DFT results

At the PBEsol level, CuBaO3 (space group P63/mmc, no. 194) shows a ΔEf of -1.36 eV atom⁻¹.
According to PBEsol, a neutral Ba-site vacancy (V_Ba) in TaBaO3 (space group Pm-3m, no. 221) (35-atom cell, from the pure elements) has an E_f of 1.92 eV.
At the PBEsol level, tungsten (W) (space group Pm-3n, no. 223) shows a cell volume per atom of 15.9 Å³ per atom. Measurements on it find a volume of 16.42 Å³/atom (diffraction).
According to rev-vdW-DF2, GeSb2Se4 (space group R3m, no. 160) has a cell volume per atom of 26.1 Å³ per atom.
According to LDA, MgCdZn2O4 (space group Amm2) has a calculated smallest direct gap of 0.619 eV.
According to PBE+D3(BJ), a nanosheet of ordered GaSe0.5S0.5 (space group R3m, no. 160) (1 layer) (remark: doubtful) has an IP of 6.21 eV.
At the PBEsol level, the (001) surface of rutile WO2 (space group P42/mnm) (5.3 Å film) shows an E_surf of 1.52 J m-2.
At the rev-vdW-DF2 level, a sheet of LiSbO2 (space group P4mm) (3 layers) shows a mean NN distance of 1.994 Å, a vertical distance between the top and bottom atoms of 10.05 Å and a mean interlayer distance of 4.285 Å.
According to PBE, Al at the Ge position (Al_Ge) (site 5 of 5) in Ge5Si7 (space group P1, no. 1) (1 in 10) has an a of 3.952 Å, a length of lattice vector b of 6.840 Å, a length of lattice vector c of 10.52 Å, a mean distance between the dopant and its 4 nearest neighbours of 2.446 Å and a ΔV_atom/V_atom of 0.591 %.
According to rev-vdW-DF2, a neutral Se-site vacancy (V_Se) (next to 3 Nb) in WNbSe4 (space group P-6m2, no. 187) (24-atom cell, from the pure elements) has an E_f of 2.44 eV.
According to PBE, the (11-20) surface of ordered AlAs0.75Sb0.25 (space group R3m, no. 160) (4.1 Å film) has a mean NN distance of 2.449 Å, a distance between the top and bottom atomic planes of the slab of 3.032 Å and a minimum interatomic distance of 2.414 Å.
At the HSE03 level, WSeTe (space group P63mc, no. 186) shows a calculated band gap of 1.10 eV.
According to PET-OMat-S (machine-learned potential), Ni2Co3Ru (space group P3m1, no. 156) has a Voigt–Reuss–Hill shear modulus of 97.10 GPa, a Young's modulus (Voigt–Reuss–Hill average) of 249.8 GPa, a C11 of 345.7 GPa, a C12 of 141.9 GPa, a C13 of 110.5 GPa and a C33 of 340.1 GPa.
At the PBE+D3(BJ) level, Cd2MgCl6 (space group P-31m, no. 162) shows a calculated band gap of 3.74 eV.
At the PBE level, the (010) surface of CGeSi4 (space group Imm2, no. 44) (5.4 Å film) (remark: doubtful: it includes the strain energy of another functional's geometry) shows an E_surf of 1.12 J m-2.
According to PBE, a neutral Cu interstitial in TaNbO5 (space group Pmm2) (28-atom cell) has a displacement d_max of the most displaced host atom of 0.399 Å.
At the LDA level, Nb2CP (space group P63/mmc, no. 194) shows a calculated band gap of 0.00 eV.
At the PBE level, the (110) surface of L10 FePt (space group P4/mmm) (5.7 Å film) shows a net magnetization of 1.76 Bohr magnetons per atom.
At the rev-vdW-DF2 level, a nanosheet of W3SeS5 (remark: doubtful: the cell and its end members may not have kept one structure) shows a mixing energy relative to isostructural WS2 and WSe2 sheets of 0.036 meV per atom.
At the HSE06@PBE level, the (100) surface of stishovite (silica) (10.5 Å film) shows an E_vac − E_CBM of 3.21 eV. Experimentally, SiO2 (amorphous) has an electron affinity of 0.9 eV (298 K).
At the MACE-MPA-0 (machine-learned potential) level, Fe at the W position (Fe_W) (site 1 of 2) in VMoW2S8 (space group Pmm2, no. 25) (1 in 4) (remark: doubtful: it includes the strain energy of another functional's geometry) shows a ΔE_sub of 2.34 eV.
According to PBE+D3(BJ), a nanosheet of PtSnNbS6 (space group Cm, no. 8) (2 layers) has an electronic DOS in a window of about ±0.2 eV centered on the Fermi energy of 0.360 states/eV per atom.
According to PBE, the (100) surface of Ga3Al2As5 (space group Imm2) (6.1 Å film) has an IP of 5.16 eV.
At the PBE level, the (010) surface of SnSiO4 (space group Cmmm) (9.7 Å film) shows an IP of 6.80 eV.
According to PBE, a (100) thin film of TiGeSb (about 7 Å thick, with Sn for the outermost Sb) has an electronic DOS in a window of about ±0.2 eV centered on the Fermi energy of 0.883 states/eV per atom.
According to PBE, the (111) surface of Pt (space group Fm-3m) (20.5 Å film) has a calculated band gap of 0.00 eV. Experimentally, bulk Pt (Fm-3m) has a band gap of 0 eV (a metal, no gap).
According to MS2, the (0001) surface of α-Ti (space group P63/mmc) (13.7 Å film) has a work function of 4.60 eV. Experiment gives the (0001) surface of Ti (P63/mmc) a work function of 4.45 eV ((0001) face).
At the PBE level, the (110) surface of NaCl-type sodium bromide (4.2 Å film) shows an E_vac − E_CBM of 2.28 eV. Experiment gives NaBr (Fm-3m) an electron affinity of 0.4 eV (experimental parameter quoted from the review by Poole et al.).
According to HSE06, the (11-20) surface of CdMgSSe (space group R3m, no. 160) (4.2 Å film) has a calculated band gap of 3.60 eV.
According to PBEsol, the (001) surface of ordered Zr0.5Ti0.5O2 (space group I41/a, no. 88) (7.8 Å film) has an E_vac − E_CBM of 4.30 eV.
At the LDA level, the (010) surface of AlCu2Ti3 (space group Pmmn, no. 59) (4.2 Å film) shows a calculated band gap of 0.00 eV.
According to PBEsol, the (010) surface of ordered ThSi0.5Ge0.5 (space group Pmc21, no. 26) (17.6 Å film) has a work function of 3.47 eV.